DFT results

ordered Sc₂RuIn₀.₅Al₀.₅ (space group Pmmm) by PET-OMat-S (machine-learned potential) (remark: without LO-TO splitting) → highest-frequency Γ mode without LO–TO splitting 320 cm⁻¹
ordered In₀.₅Ga₀.₅Sb (space group P3m1) by PBE+D3(BJ) → formation enthalpy -0.06 eV/atom
rock-salt HfC (space group Fm-3m), -1% biaxial strain in the (110) plane by PBEsol (remark: doubtful) → elastic strain energy 4.339 meV/atom
beta-molybdenum monoboride (space group Cmcm), at a pressure of 5 GPa by PET-OMAD-S (machine-learned potential) → average volume per atom 10.0 A^3/atom [lab value: MoB (I41/amd) at ambient pressure: volume = 10.23 Å³/atom (diffraction)]
Ni₂AgInSb (space group P3m1) by MACE-MPA-0 (machine-learned potential) → formation enthalpy -0.11 eV/atom
cubic strontium zirconium trioxide by r2SCAN → average volume per atom 14.3 A^3/atom [lab value: SrZrO3 (Pnma): volume = 13.79 Å³/atom (diffraction)]
ordered TaWSe₂.₅Te₁.₅ (space group P3m1) by LDA (remark: doubtful) → DOS within ~0.4 eV of EF 0.435 states/eV per atom
Ge3Si (space group P-4m2), -3% biaxial strain in the (100) plane, other dimensions held by Tersoff (force field) (remark: without LO-TO splitting) → highest-frequency Γ mode without LO–TO splitting 469 cm⁻¹
Mg₂ZnO₃ (space group P3̄m1), +1% isotropic strain within the (0001) plane by rigid-ion Morse (force field) → average volume per atom 9.5 A^3/atom
ZrSnO₄ (space group Pnc2) by PET-OMat-S (machine-learned potential) → average volume per atom 12.6 A^3/atom
NaCu₄Se₃ (space group P4/mmm) by r2SCAN+rVV10 → calculated E_gap 0.00 eV
MgMn₆Sn₆ (space group P6/mmm) by r2SCAN (remark: doubtful: it includes the strain energy of another functional's geometry) → formation enthalpy -0.04 eV/atom
SiWO₄ (space group Cmmm) by PBEsol → DOS within ~0.2 eV of EF 0.232 states/eV per atom, VRH shear modulus G 168.0 GPa, VRH-averaged elastic modulus E 425.9 GPa
β-trisilicon tetranitride, -0.8% isotropic strain within the (112̄0) plane by PET-OMAD-S (machine-learned potential) → elastic strain energy 1.894 meV/atom, average in-plane normal stress (+ tensile, − compressive) -3.639 GPa
NaLiH2 (space group P4/mmm), +2% biaxial strain in the (001) plane, other dimensions held by GW (G0W0 from PBE) → calculated E_gap 5.69 eV
MoTe2, sheet by PBE0@PBE → CBM depth below vacuum 3.02 eV
ordered Cd₀.₅Zn₀.₅SiS₃ (space group R3) by PBEsol → direction-averaged hole mass mh (harmonic mean) 0.638 m₀
Ba2InNbO6 (space group P4/mmm), +1% biaxial strain in the (001) plane by vdW-DF2 (remark: doubtful) → direction-averaged hole mass mh (harmonic mean) 0.684 m₀
ordered Cd₀.₂₅Zn₀.₇₅Se (space group Pmm2) by GLLB-SC → direction-averaged hole mass mh (harmonic mean) 0.258 m₀
ordered Sn₀.₅Ge₀.₅Te (space group C2/m), -0.75% isotropic strain within the (100) plane by PET-MAD-S 1.6 (machine-learned potential) → elastic strain energy 0.539 meV/atom, average in-plane normal stress (+ tensile, − compressive) -0.394 GPa
A15 Nb3Pt (space group Pm-3n), at 4 GPa by PBEsol → softest optical mode frequency at q = 0 (negative if unstable) 71.27 cm⁻¹
KScAg4O4 (space group I-4m2) by SevenNet-l3i5 (machine-learned potential) (remark: without LO-TO splitting) → highest-frequency Γ mode without LO–TO splitting 590 cm⁻¹
MgMn₂Se₄ (space group Fd3̄m), NSP calculation by r2SCAN → calculated E_gap 0.00 eV
NbVO₄ (space group Cmmm), +1.5% isotropic strain within the (001) plane by PBEsol (remark: not the ground state; doubtful) → DOS within ~0.4 eV of EF 0.675 states/eV per atom
cubic perovskite barium zirconium oxide, uniaxial [111] strain of +2.4%, laterally clamped by PET-MAD-S 1.6 (machine-learned potential) (remark: without LO-TO splitting) → highest-frequency Γ mode without LO–TO splitting 466 cm⁻¹ [lab value: unstrained BaZrO3 (cubic perovskite, Pm-3m): highest zone-centre phonon = 516 cm⁻¹ (single crystal, infrared reflectivity with Kramers-Kronig analysis)]
Ni3Fe (space group R-3m) by PBEsol → average volume per atom 10.6 A^3/atom [lab value: Ni3Fe (Pm-3m): volume = 11.14 Å³/atom (diffraction)]
B4 zinc monoxide, uniaxial [0001] strain of +1%, laterally clamped by PBE → calculated direct gap Eg,dir 0.689 eV [lab value: unstrained ZnO (P63mc): band gap = 3.4 eV]
LuMnHg₂ (space group P4/mmm) by PBEsol → calculated E_gap 0.00 eV
AlB₃P₄ (space group P4̄3m), uniaxial [111] strain of +4.5%, laterally clamped by PBE → direction-averaged hole mass mh (harmonic mean) 0.307 m₀
PbSn₂C₃ (space group P3m1) by SevenNet-0 (machine-learned potential) → average volume per atom 17.1 A^3/atom
PbSiP2 (space group R3m), at 8 GPa by PBE0 → calculated E_gap 0.00 eV
rhombohedral elemental bismuth by PET-OMAD-S (machine-learned potential) → average volume per atom 34.4 A^3/atom [lab value: volume = 35.39 Å³/atom (diffraction)]